* Ba2RuTaO6 (Fm-3m), +3% axial strain along [001] at fixed cross-section: PBEsol ⟨d_NN⟩ 2.176 Å, distance from ruthenium to the closest atom in its first coordination shell 2.034 Å, longest Ru bond length in the first coordination shell 2.107 Å
* KAuO2 (Cmcm), -2% uniaxial strain along [001]: PBE unit-cell parameter a 4.537 Å, b lattice parameter 12.11 Å, lattice parameter c 5.950 Å, ρ_calc 5.449 g/cm^3, ⟨d_NN⟩ 2.192 Å, distance from potassium to the closest atom in its first coordination shell 2.711 Å [experiment: unstrained KAuO2 (Pmmm): density = 7.06 g/cm³ (X-ray powder diffraction)]
* ordered AuGa1.75Al0.25 (Amm2): PET-OMat-S (machine-learned potential) G_Hill 18.31 GPa, Young's modulus (Voigt–Reuss–Hill average) 50.74 GPa
* Bi2SSeTe, nanosheet: LDA electron effective mass 0.10 m₀
* ZnTe: PBE (remark: without LO-TO splitting) top zone-centre optical mode 173 cm^-1 [experiment: highest zone-centre phonon = 177 cm⁻¹ (zinc blende, single crystal, 300 K, off-resonance Raman)]
* MoReS2Se2 (P3m1): PBEsol (remark: doubtful: it includes the strain energy of another functional's geometry) formation energy from the elements -0.55 eV per atom
* ordered Hf0.75Ti0.25O2 (Cmmm): SevenNet-l3i5 (machine-learned potential) volume per atom 10.5 Å3/atom
* GeSb2S4 (R-3m): PET-OMat-S (machine-learned potential) (remark: doubtful: it includes the strain energy of another functional's geometry) formation energy from the elements -0.01 eV per atom
* Pb2SSe (P4/mmm): LDA (remark: doubtful: it includes the strain energy of another functional's geometry) formation energy from the elements -0.55 eV per atom
* TiBiFe2O6 (R3), at 3 gigapascals: LAK calculated electronic band gap 0.00 eV
* TaWMo2Se8 (Pmm2), biaxially strained by +2.25% in the (010) plane: PBE+D3(BJ) calculated electronic band gap 0.00 eV
* B-Ta2O5, at 6 gigapascals: r2SCAN calculated electronic band gap 3.74 eV [experiment: Ta2O5 (orthorhombic) at ambient pressure: band gap = 4.1 eV]
* Zr2NiZnAl2 (C2/m): r2SCAN calculated electronic band gap 0.00 eV
* GeO2 (C222_1), biaxially strained by -1% in the (001) plane: PBE calculated electronic band gap 3.56 eV [experiment: unstrained GeO2 (amorphous): optical gap = 5.63 eV]
* ordered Ge0.75Si0.25 (P3m1), biaxially strained by +1.5% in the (0001) plane: r2SCAN unit-cell parameter a 4.015 Å, lattice parameter c 12.94 Å, ρ_calc 4.524 g/cm^3, ⟨d_NN⟩ 2.429 Å, distance from silicon to the closest atom in its first coordination shell 2.394 Å, longest Si bond length in the first coordination shell 2.442 Å
* Pb2ZrTiO6 (Pmm2): r2SCAN (remark: doubtful: it includes the strain energy of another functional's geometry) formation energy from the elements -2.61 eV per atom